Simulation summary

WSSe [P-6m2, #187], neutral v_S defect (site 1 of 2), periodic cell with 48 atoms; r2SCAN+D3(BJ); calculated largest energy gap near the Fermi level 0.431 eV; calculated HOMO-LUMO gap 0.431 eV [expt.: WSSe (P3m1): optical gap = 1.9 eV (film, 1 layer, 0 K, photoluminescence)]
In2Ga2PAs3 [R3m, #160], neutral v_As defect (next to 4 Ga), relative to the pure elements, supercell of 32 atoms; PBEsol+D3(BJ) (remark: doubtful: it includes the strain energy of another functional's geometry); formation energy E_f 3.15 eV
K2TiF6 [P-3m1], (10-10) surface, 20.2 Å film; PBE; surface energy γ 0.17 J/m2
MgTiO3 [C2/m], (001) surface, 19.1 Å film; r2SCAN; E_vac − E_CBM 3.47 eV